DFT results

| Compound | Symmetry | Case | observed | Functional | Remark | Result |
|---|---|---|---|---|---|---|
| Hf2MoRu | P4/mmm | - | - | WC | - | density of states within about 0.2 eV of the Fermi level 0.838 states/eV per atom; mean Fermi velocity 4.962 10⁵ m/s |
| cubic nickel germanide (NiGe) | P2₁3, #198 | - | NiGe (Pnma): volume 13.40 Å³/atom (diffraction) | DFT (LDA) | - | volume 12 Å³ per atom |
| rhombohedral CsNCO | R3m, #160 | - | - | DFT (PBEsol) | doubtful | hole mass (harmonic mean over directions) 2.695 m_e |
| tetragonal intermetallic Y₃CuZn₂ | P4/mmm, #123 | - | - | DFT (PBEsol) | without LO-TO splitting | highest zone-center phonon frequency 156 cm⁻¹ |
| Cs2NbOCl5 | I4mm | - | - | DSH | - | computed smallest direct gap 5.531 eV |
| Mg2Zn2S3Te | Amm2 | at 4 GPa | - | DFT (r2SCAN) | - | computed smallest direct gap 1.640 eV |
| monoclinic TiPt₂Se₅Te | Cm, #8 | - | - | HSE06+D3(BJ) | - | volume 22 Å³ per atom |
| cuprite (Cu₂O) | - | (110) plane strained biaxially by +3% | unstrained Cu2O (cubic, Pn-3m): density 6 g/cm³ | DFT (r2SCAN) | - | density 6.182 g/cm³; mean distance to the nearest neighbour 1.844 Å; shortest distance from O to its first shell of neighbours 1.841 Å; longest distance from O to its first shell of neighbours 1.850 Å; strain normal to the (110) plane -5.338 % |
| orthorhombic tin germanide (SnGe) | Pmna, #53 | - | - | GFN1-xTB (tight binding) | - | volume 28 Å³ per atom |
| triclinic H₂GaBr₅ | P1, #1 | - | - | PET-OMat-S+D3(BJ) (machine-learned potential) | - | volume 28 Å³ per atom |
| monoclinic lithium platinum oxide (Li₂PtO₃) | C2/m, #12 | +1.5% strain applied along the [100] axis | - | PET-OMAD-S (machine-learned potential) | - | energy relative to the unstrained cell 0.895 meV/atom; uniaxial stress, positive in tension 2.119 GPa |
| orthorhombic MgCd₃SeTe₃ | Pmm2, #25 | -2% strain applied along the [010] axis | - | DFT (PBEsol) | without LO-TO splitting | highest zone-center phonon frequency 270 cm⁻¹ |
| rhombohedral LuAgSSe | R-3m, #166 | (11-20) plane strained biaxially by -1.5% | - | DFT (r2SCAN) | - | lattice constant c 32.85 Å; density 7.343 g/cm³; mean distance to the nearest neighbour 2.667 Å; shortest distance from Se to its first shell of neighbours 2.721 Å; longest distance from Se to its first shell of neighbours 3.087 Å; strain normal to the (11-20) plane 2.142 % |
| tetragonal lead bismuth oxide (Pb₄Bi₂O) | I4/mmm, #139 | - | - | r2SCAN+rVV10 | - | density of states within about 0.2 eV of the Fermi level 0.192 states/eV per atom |
| tetragonal NaCa₂PO | P4/mmm, #123 | - | - | MACE-MPA-0+D3(BJ) (machine-learned potential) | - | volume 19 Å³ per atom |
| tetragonal intermetallic MoPd₄ | I4/m, #87 | (001) plane strained biaxially by +1% | - | DFT (r2SCAN) | without LO-TO splitting | highest zone-center phonon frequency 211 cm⁻¹ |
| monoclinic hafnium tin sulfide (Hf₃SnS₈) | P2, #3 | - | - | PET-OMAD-S (machine-learned potential) | - | formation energy -1.2 eV per atom |
| Ti2CSi | P63/mmc | +1.5% biaxial strain in the (0001) plane, other dimensions held | - | PET-MAD-S 1.6 (machine-learned potential) | without LO-TO splitting | highest zone-center phonon frequency 574 cm⁻¹ |
| rhombohedral lead zinc telluride (PbZn₃Te₄) | R3m, #160 | - | - | hybrid DFT (HSE06) | - | volume 33 Å³ per atom |
| cubic Ca₂AlAsO₆ | Fm-3m, #225 | - | - | DFT (LDA) | - | hole mass (harmonic mean over directions) 0.891 m_e |
| Ca2Zn3Se4Te | R3m | - | - | DFT (PBEsol) | - | formation energy -0.9 eV per atom |
| LuCoIrGe2 | I-4m2 | +1.5% biaxial strain in the (001) plane, other dimensions held | - | r2SCAN+SOC | - | density of states within about 0.2 eV of the Fermi level 0.393 states/eV per atom; energy relative to the unstrained cell 7.917 meV/atom; mean in-plane stress, positive in tension 4.994 GPa |
| rhombohedral intermetallic Nb₂Mo₃ | R-3m, #166 | under an applied pressure of 6 GPa | - | HSEsol | - | lowest optical phonon at the zone centre (negative if imaginary) 218.6 cm⁻¹ |
| monoclinic TaPt₂Se₄Te₂ | C2/m, #12 | - | - | rVV10 | - | lowest optical phonon at the zone centre (negative if imaginary) -104.4 cm⁻¹ |
| Au5Al | P4/mmm | - | - | LAK | - | volume 18 Å³ per atom |
| monoclinic lanthanum aluminum telluride (LaAlTe₂) | Pm, #6 | -3.6% strain applied along the [001] axis | - | DFT (LDA) | - | volume 27 Å³ per atom |
| CuWSe4 | P2/c | - | - | DFT (r2SCAN) | without LO-TO splitting | highest zone-center phonon frequency 267 cm⁻¹ |
| rhombohedral CrSbF₆ | R-3, #148 | - | - | TM | - | volume 13 Å³ per atom |
| orthorhombic SbInO₃ | Pna2₁, #33 | - | - | DFT (PBEsol) | - | hole mass (harmonic mean over directions) 1.573 m_e; shear modulus (Hill average) 31.29 GPa; Young's modulus (Hill average) 84.67 GPa; Poisson's ratio (Hill average) 0.353; longitudinal speed of sound in a polycrystal 4.470 km/s |
| cubic intermetallic WMnFeAl | F-43m, #216 | (001) plane strained biaxially by +2% | - | DFT (r2SCAN) | - | density 10.56 g/cm³; mean distance to the nearest neighbour 2.542 Å; shortest distance from W to its first shell of neighbours 2.542 Å; longest distance from W to its first shell of neighbours 2.542 Å; strain normal to the (001) plane -1.231 % |
| orthorhombic intermetallic Rb₂AuBi | Cmcm, #63 | - | - | hybrid DFT (HSE06) | doubtful | hole mass (harmonic mean over directions) 1.301 m_e |
| monoclinic Nb₂Ru₂CN | Pm, #6 | - | - | PET-OMat-S (machine-learned potential) | - | formation energy -0.2 eV per atom |